Compound	Symmetry	Case	Functional	Remark	Result	observed
monoclinic Ho5S7	C2/m	wavelength: 633, thickness: 10	PBEsol	-	a* value 1; b* value -9; C*ab 9; α_sol (flat surface) 74 %; luminous transmittance in daylight (10 nm film) 81 %; width of the spectral range with hyperbolic behavior 0.65 eV	-
OsGe2	C2/m	(10-1) surface	r²SCAN	-	work function φ 4.7 eV	-
rock salt NSc	-	-	first-order quasi-harmonic phonons in HSE06 (with r2SCAN's k-mesh correction)	-	HSE06 volume at 300 K including vibrational effects 11.43 Å3/atom; absolute ratio of negative- to positive-Grüneisen mode contributions to thermal expansion at 300 K (HSE06) 0.00 %	volume 11.39 Å³/atom (diffraction)
monoclinic F10HgO2Te2	C2/c	-	perturbation theory for the dielectric response (r2SCAN)	-	optical dielectric constant entering the Fröhlich polaron model 2.37	-
tetragonal Cd2S4Si	I-42m	-	PBEsol, with HSE06's band energies	-	τm (holes) 12 fs; hole mobility parallel to the c axis of a uniaxial crystal 31 cm²/Vs; mobility of holes along the most favourable axis, computed using full matrix elements 31 cm²/Vs; absolute value of the Seebeck coefficient S at p = 10¹⁸ cm⁻³ (p-type, same model) 500 uV/K; valence-band DOS mass m*_DOS based on HSE06 band energies 1.37 m_0; μn in the basal plane of a hexagonal, trigonal or tetragonal structure 160 cm²/Vs	-
rhombohedral Pd4Y3	R-3	-	linear response in PBEsol	-	electron-phonon mass enhancement parameter λ 0.24	-
ZnScGaO4	R3m	-	r²SCAN	-	εs 14	-
monoclinic Ba4S10Zr3	P2_1/c	-	r2SCAN+rVV10	-	Fröhlich αe 1.52; large electron polaron binding energy 56.32 meV; Fröhlich polaron mass for electrons 0.565 m_0; mean longitudinal optical phonon energy ħω_LO 36 meV; static dielectric constant used in the polaron calculation 42.5	-
BeIn2O4	Pnma	-	r²SCAN	-	r2SCAN-BTE κl ∥ a at 300 K 11.93 W/mK; phonon thermal conductivity along b at 300 K from r²SCAN Boltzmann transport calculations 15.82 W/mK; lattice thermal conductivity κL in the c direction at 300 K from the phonon BTE with the r2SCAN functional 10.43 W/mK; phonon mean free path at 50% cumulative lattice thermal conductivity at 300 K (BTE, r2SCAN) 110.5 nm; average lattice thermal conductivity κL at 300 K without isotope scattering (Boltzmann transport equation, r2SCAN) 12.74 W/mK; fractional four-phonon contribution to the inverse lifetime of heat-carrying phonons at 300 K from Boltzmann transport theory at the r2SCAN level 3.7 %	-
orthorhombic Al2Bi6Ca5	Pbam	-	r2SCAN+rVV10	-	mean linear thermal expansion coefficient at 300 K within the full quasi-harmonic approximation (r2SCAN) 17.3 ppm/K; absolute ratio of negative- to positive-Grüneisen mode contributions to thermal expansion at 300 K, calculated with r²SCAN 0.00 %; adiabatic compression heating coefficient at 300 K calculated with r²SCAN including dispersion 10.93 K/GPa	-
cubic O8Sn3Zn2	P4_332	-	r²SCAN	-	bulk modulus K 115 GPa	-
rhombohedral CoO6Sr2Te	R-3	-	r2SCAN+U, with HSE06's ε∞	-	wavenumber of the highest vibrational mode at the Brillouin zone center with TO–LO splitting 745 cm⁻¹; 1/ε∞ − 1/ε_0 0.199	-
Cu2GaAlSe2S2	C2	-	B3LYP	-	ΔHf -0.8 eV atom⁻¹	-
Li8GeO6	P63cm	wavelength: 193, thickness: 2000, diameter: 50, bias: 3, gap: HSE06, bands: semilocal, shift: 0.75	a photodiode's simulation (drift-diffusion from r2SCAN and HSE06, with an input set by hand)	with an input set by hand	photodiode cut-off frequency 2.90 GHz; quantum efficiency under 193 nm illumination 97 %; bandwidth-efficiency product 2.80 GHz; saturation photocurrent per unit area 183.0 A/cm²	-
Ce(AsO4)F	Pnma	element: O, hole: whole	r2SCAN, with a whole hole	-	first inflection point of the O K-edge with a full core hole 529.6 eV; position of the first O K-edge XANES peak (full core hole) 530.0 eV; X-ray absorption cross section at the first maximum of the oxygen K edge in the full-core-hole approximation 0.311 Mb; O K-edge XAS energy at maximum intensity, E_max (FCH) 532.3 eV	-
NiAs-type NiBi	P63/mmc	-	r2SCAN, with independent particles	-	Im(ñ) of the film at 248 nm 2.45; n_film(248 nm) 1.35	-
monoclinic Cu2GeHgSSe3	Cm	-	r2SCAN, with independent particles	-	Im(ñ) of the film at 365 nm 1.12; n_film(365 nm) 3.07	-
orthorhombic InS	Pnnm	-	BSE on r2SCAN	-	X-ray linear dichroism (XLD) at the sulfur K edge 0.17 Mb; BSE core-exciton binding energy of the first S K-edge peak -0.6 eV	-
orthorhombic Mg2O3Sr	Cmc2_1	-	r2SCAN0	-	mean atomic volume 14 Å3/atom	-
3R-CuInO2	-	temperature: 300, mass of: Cu, mass: 300.0	Boltzmann equation in the hybrid HSE06, with Cu's mass set to 300	-	proportion of lattice thermal conductivity due to interband phonon tunnelling at 300 K (Boltzmann transport, HSE06, modified mass for one element) 0.35 %; four-phonon scattering fraction for heat-carrying phonons at 300 K (BTE, HSE06, one element's mass changed) 7.5 %; phonon mean free path at 50% cumulative lattice thermal conductivity at 300 K (BTE, HSE06, one element's mass changed) 117.0 nm; lattice thermal conductivity along the a axis at 300 K from the Boltzmann transport equation using HSE06, with the mass of one element altered 20.94 W/mK; BTE-calculated LTC along the b axis at 300 K using the HSE06 hybrid functional with one element assigned a different mass 20.94 W/mK; κ_lat,c (300 K, BTE, HSE06, mass substitution on one element) 36.65 W/mK	-
L12 TaRh3	Pm-3m	-	r2SCAN, quasi-harmonic to first order	-	r²SCAN orientation-averaged coefficient of linear thermal expansion at 300 K 7.48 ppm/K; r2SCAN average linear TEC in the range 300–1000 K 7.9 ppm/K; thermodynamic Gruneisen parameter γth at T = 300 K from the r2SCAN meta-GGA 2.30; constant-volume thermal pressure coefficient at 300 K from the r2SCAN functional 6.33 MPa/K	-
hexagonal BBa3O3P	P6_3/mmc	-	Boltzmann equation in r2SCAN+rVV10	-	proportion of κ_lat due to interband phonon tunnelling at 300 K (r2SCAN with vdW interactions) 7.26 %; κL anisotropy (max/min) at 300 K from the r²SCAN phonon BTE 1.26; r2SCAN BTE phonon thermal conductivity κph in the direction of poorest heat conduction at 300 K 1.71 W/mK; mean relative phonon linewidth at 300 K (dispersion-corrected r2SCAN) 3.5 %; orientation-averaged phonon thermal conductivity at 300 K from r²SCAN Boltzmann transport calculations 2.00 W/mK	-
tetragonal Cd2InLiTe4	I-42m	-	strained cells' levels (r2SCAN, without spin-orbit coupling)	-	deformation potential E_def of the valence band 1.2 eV	-
ilmenite-type CaO3Sn	-	-	HSE06	-	phonon thermal conductivity in the direction of highest conductivity at 300 K from HSE06 Boltzmann transport calculations 13.32 W/mK	-
tetragonal Ca5Ga3	I4/mcm	-	r²SCAN	-	ΔHf -0.4 eV atom⁻¹	-
orthorhombic Hg2MgSe3	Imm2	temperature: 300	HSE06	-	phonon thermal conductivity in the direction of highest conductivity at 300 K from HSE06 Boltzmann transport calculations 1.58 W/mK; mean lattice contribution to the thermal conductivity at 300 K with all elements monoisotopic (Boltzmann equation, HSE06) 1.21 W/mK; Γ_4ph/Γ_total of heat-carrying modes (300 K, BTE, HSE06) 30.0 %; thermal-conductivity-weighted median phonon mean free path at 300 K from HSE06 BTE calculations 51.4 nm; lattice thermal conductivity κa at 300 K (Boltzmann transport, HSE06 hybrid functional) 1.58 W/mK; b-axis lattice thermal conductivity at 300 K (HSE06, phonon BTE) 0.79 W/mK	-
Sc5Ge4	Cmce	-	r²SCAN	-	lowest principal resistivity ρ_min at 300 K (phonon scattering only) 36.76 μΩ cm	-
Bi3FeO7	P21	-	r2SCAN+U	-	ΔHf -1.3 eV atom⁻¹	-
triclinic O10SrV4	P-1	-	r2SCAN+U	-	−ΔE_rxn with H2O(s) 0.00 eV per molecule	-
Cs2SbBr5	I4mm	wavelength: 200, thickness: 2000, diameter: 80, bias: 5, gap: HSE06, bands: semilocal	HSE06, with r2SCAN's spin-orbit correction	-	theoretical photodiode band gap 3.24 eV	-
Hf4PdC3	P63/mmc	-	r²SCAN	-	ΔHf -1.0 eV atom⁻¹	-
tetragonal OsPa2	I4/mcm	-	r2SCAN+rVV10, from the optical spectrum	-	free-carrier plasma frequency ωp 4.45 eV	-